Calculated properties

Compound, Symmetry, System, Functional, Remark, Result, measured
Cd2Pb2S3Te, Pm, -, HISS, -, incompressibility 36 GPa, -
AuAgK2H6, I4/mmm, -, HSE06, -, max. Γ phonon freq. (computed cell) 1983 1/cm; mixing energy relative to KAuH3 and KAgH3 in the I4/mmm structure -39.92 meV atom⁻¹, -
CdCuI3, C2/m, -, HSE06+D3(BJ), -, lowest zone-center optical phonon frequency (negative if imaginary) 22.82 1/cm, -
AgBaAsO4, Cmcm, -, LDA, -, conduction-band effective mass 0.36 m_0, -
Mo2Hf2CN3, P4/mmm, -, PBEsol, -, mean density of states in a window of roughly ±0.2 eV centred on EF 0.535 states/eV per atom; G_Hill 156.3 GPa; polycrystalline Young's modulus (Hill) 401.7 GPa; elastic stiffness c11 676.2 GPa; elastic stiffness c12 173.7 GPa; elastic stiffness c13 127.3 GPa, -
copper metasilicate, Pmma, -, r2SCAN+D3(BJ), not the ground state, computed Eg 1.38 eV, "CuSiO3 (dehydrated dioptase, R-3): band gap 3.52 eV (powder, 300 K, UV-VIS reflectance)"
SnScMg2, P4/mmm, +2.4% biaxial strain in the (001) plane, CHGNet 0.3.0 (machine-learned potential), -, lowest zone-center optical phonon frequency (negative if imaginary) 61.75 1/cm, -
PbCa2SrTe2Se2, P2/m, -, GLLB-SC, doubtful, conduction-band effective mass 0.35 m_0, -
Ga4InIrY, P4/mmm, -, MS2, -, computed Eg 0.00 eV, -
Ir3Cr, Pm-3m, -, PBEsol+DMFT, -, maximum PM-phase persistent d-shell moment 1.065 Bohr magnetons; largest instantaneous d-shell magnetic moment 2.302 Bohr magnetons; quasiparticle mass enhancement 1.777, -
ZnHgBeS3, Imm2, -, HSE12s, -, computed direct band gap 2.423 eV, -
silver metaborate, C2/m, -, N12, -, computed direct band gap 2.026 eV, -
NiTiB4, Cmmm, -, PBEsol, -, lowest zone-center optical phonon frequency (negative if imaginary) 86.37 1/cm; e-ph coupling constant 0.397; electronic MFP λe (T = 300 K) 5.220 nm, -
Mg4RhCu, I422, +2.25% shear strain between [110] and [001], r2SCAN, -, mean nearest-neighbour (NN) spacing 2.674 Å; shortest Mg–X distance (X in the first shell) 2.667 Å; longest Mg bond length in the first coordination shell 3.532 Å, -
LuSi2NbO8, I-4, -, PET-OMat-S+D3(BJ) (machine-learned potential), -, incompressibility 225 GPa, -
IrBaGeO6, P312, -, HSEsol, not the ground state, net magnetization 0.33 μ_B/atom, -
InCuPtMg, F-43m, -, PBEsol, -, mean atomic volume 16.0 Å^3/atom, -
In2BSb3, P3m1, -, PBEsol, -, mean atomic volume 28.8 Å^3/atom, -
PbGaIO6, P312, -, DD-r2SCANH, -, computed direct band gap 4.424 eV, -
SnKS3, P-1, -, PBEsol, without LO-TO splitting, highest-frequency Γ mode without LO–TO splitting 457 1/cm, -
AlB2P3, P3m1, at 10 GPa, HSE06, -, computed Eg 0.00 eV, -
Ca2HgSi, Fm-3m, -, r2SCAN-L, -, formation enthalpy -0.47 eV per atom, -
tetragonal barium peroxide, -, +1.5% uniaxial strain along [001], r2SCAN, without LO-TO splitting, highest-frequency Γ mode without LO–TO splitting 898 1/cm, "unstrained BaO2 (I4/mmm): highest zone-centre phonon 843 cm⁻¹ (powder, Raman)"
Ag3SbO4, P-43n, +1% uniaxial strain along [110], HSE06, doubtful, computed Eg 0.70 eV, -